Computed values

- TaW2MoS8 (P-6m2), tellurium-on-sulfur substitution (Te_S) (site 4 of 4), substituted fraction x = 1/24: PBE+D3(BJ) lattice parameter a 3.197 Å, lattice parameter c 24.50 Å, avg. dopant–NN distance (3 neighbors) 2.780 Å, per-atom volume change ΔV/V0 2.110 %
- SnBi2Sb2Te7 (P-3m1): PBE+D3(BJ) lattice parameter a 4.352 Å, lattice parameter c 23.59 Å
- Nb4InC3 (P63/mmc), Zr substituting for Nb (6-fold site), 4.17% Zr: GGA-PBEsol lattice parameter a 3.140 Å, lattice parameter c 24.77 Å, avg. dopant–NN distance (6 neighbors) 2.272 Å, per-atom volume change ΔV/V0 0.460 %
- Na2CuTiS4 (P-6m2): GGA-PBEsol lattice parameter a 4.002 Å, lattice parameter c 11.73 Å
- Ge4H, sheet: GGA-PBEsol lattice parameter a 4.015 Å, thickness between the outermost atoms 13.71 Å
- NaAlSi (P4/nmm), +0.75% biaxial strain in the (001) plane: GGA-PBEsol lattice parameter a 4.133 Å, lattice parameter c 7.279 Å [experimental value: unstrained NaAlSi (P4/nmm): a = 4.119, c = 7.362 Å (polycrystal)]
- Ga2AlN3 (Cmc21): GGA-PBEsol lattice parameter a 3.158 Å, lattice parameter b 16.39 Å, lattice parameter c 5.126 Å
- MgCdZn2S4 (R3m): GGA-PBEsol lattice parameter a 3.917 Å, lattice parameter c 38.65 Å, ρ 3.839 g/cm^3, average nearest-neighbor distance ⟨dNN⟩ 2.362 Å, minimum interatomic distance 2.313 Å
- Ga5AlN5P (P3m1), O substituting for N (site 1 of 5), 20% O: GGA-PBE lattice parameter a 3.333 Å, lattice parameter c 16.62 Å, avg. dopant–NN distance (4 neighbors) 2.071 Å, per-atom volume change ΔV/V0 3.291 %
- Pt3PdGe2Si2 (Pm), Ga substituting for Ge (site 2 of 2), 12.5% Ga: r²SCAN lattice parameter a 5.689 Å, lattice parameter b 3.619 Å, lattice parameter c 6.097 Å, avg. dopant–NN distance (8 neighbors) 2.654 Å, per-atom volume change ΔV/V0 -0.258 %
- vanadium(II) selenide (P63/mmc): GGA-PBEsol lattice parameter a 3.651 Å, lattice parameter c 5.761 Å, ρ 6.488 g/cm^3, average nearest-neighbor distance ⟨dNN⟩ 2.553 Å, minimum interatomic distance 2.553 Å [experimental value: a = 3.66, c = 5.95 Å (NiAs type)]
- LaAlTe3 (I-4m2), Ba substituting for La, 1 in 5: GGA-PBEsol lattice parameter a 4.422 Å, lattice parameter c 18.92 Å, avg. dopant–NN distance (6 neighbors) 3.316 Å, per-atom volume change ΔV/V0 2.407 %